DFT results

1. HfZr2VN4 (Pmm2), on the lattice of HfZr2TiN4: hybrid DFT (HSE06) maximum local spin moment 2.213 μB
2. lithium vanadium thallium oxide Li2V6TlO12 (P-3): PBE+U maximum local spin moment 1.510 μB
3. vanadium tantalum oxide VTaO4 (I-4m2), opposite spins on successive (001) layers: DFT-PBEsol maximum local spin moment 1.768 μB, ΔE with respect to the FM-initialized state 4.73 meV per V atom
4. Li2MnF6 (P-31c), +4.5% uniaxial strain along [0001]: PBEsol+U maximum local spin moment 2.859 μB
5. titanium vanadium oxide Ti3VO8 (Cm), (001) biaxial strain, ε = -3%: DFT (LDA) maximum local spin moment 0.926 μB
6. Cs3B2V3O12 (P-62m): PBE+U maximum local spin moment 0.000 μB
7. strontium copper tellurate (Sr2CuTeO6) (I4/m): DFT (LDA) maximum local spin moment 0.574 μB; vs observed: ordered moment 0.69 μB (for Cu, at 1.5 K, by neutron diffraction)
8. lutetium vanadium oxide Lu3VO7 (C222_1): DFT (r2SCAN) maximum local spin moment 0.000 μB
9. V6Ni7Ga16 intermetallic (Fm-3m): DFT-PBE maximum local spin moment 1.220 μB
10. Li4FeTe3O12 (P2): DFT (r2SCAN) maximum local spin moment 4.130 μB
11. manganese gallium aluminum oxide Mn4GaAlO7 (P6_3/mmc): PBE+U maximum local spin moment 4.550 μB
12. calcium chromium oxide CaCr4O8 (R-3m), at the lattice parameters of CaV4O8: DFT-PBEsol maximum local spin moment 2.500 μB
13. gadolinium rhodium gallium carbide Gd2Rh15Ga2C3 (R-3m): PBE+U maximum local spin moment 6.880 μB
14. CsGe3VO9 (P-6c2): DFT (r2SCAN) maximum local spin moment 0.000 μB
15. silver cobalt tantalum oxide Ag2Co3TaO8 (C2/m): DFT (r2SCAN) maximum local spin moment 2.840 μB
16. strontium manganese aluminum oxide SrMn4AlO7 (Cmc2_1): DFT (r2SCAN) maximum local spin moment 4.460 μB
17. strontium chromium oxide Sr2Cr2O5 (Pbam): PBE+U maximum local spin moment 2.900 μB
18. Ba5Mn2BiO10 (I4/mmm): PBE+U maximum local spin moment 3.690 μB
19. sodium nickel oxide Na5NiO4 (Pmn2_1): PBE+U maximum local spin moment 2.020 μB
20. LiCrPBr (P3m1), +1.5% biaxial strain in the (0001) plane: DFT-PBEsol maximum local spin moment 2.943 μB, strain-induced change in total energy 2.899 meV per atom, half-trace of the in-plane stress tensor (compression negative) 1.828 GPa
21. lead iron titanium oxide PbFe2TiO6 (R3), (0001) biaxial strain, ε = +1%: PBE+U maximum local spin moment 4.117 μB
22. V5FeO9F3 (Amm2): PBE+U maximum local spin moment 4.310 μB
23. manganese nickel chloride MnNiCl4 (Cmmm), shear strain of +0.75% between the [001] and [010] directions: hybrid DFT (HSE06) maximum local spin moment 4.528 μB
24. rubidium potassium nickel fluoride Rb2KNi3F9 (P4/mmm): PBE+U maximum local spin moment 1.860 μB
25. potassium sodium nickel oxide KNa2NiO3 (Cmcm): DFT (r2SCAN) maximum local spin moment 1.750 μB
26. KNaCoF4 (Fmm2): DFT (r2SCAN) (remark: doubtful: the cell isn't fully relaxed) maximum local spin moment 2.689 μB
27. Sr3V7B2 (P63/mmc): DFT-PBE maximum local spin moment 2.530 μB
28. mercury manganese vanadium oxide HgMn6VO12 (P-1): DFT (r2SCAN) maximum local spin moment 3.870 μB
29. Ni3TeO6 (R3): hybrid DFT (HSE06) (remark: not the ground state) maximum local spin moment 1.702 μB; vs observed: ordered moment 1.93 μB (for Ni, taken as equal on the three Ni sites, at 1.5 K, by neutron diffraction, on a powder)
30. Rb3FeO3 (C2/m): DFT (r2SCAN) maximum local spin moment 3.890 μB
31. Bi2FeAlO6 (C2/m): DFT-PBE (remark: doubtful) maximum local spin moment 2.164 μB
32. ferric chloride (FeCl3) (Pm-3m), pressure: 8 GPa: SCAN maximum local spin moment 3.690 μB; vs observed: FeCl3 (R-3) at ambient pressure: ordered moment 4.3 μB (for Fe, 4.2 K)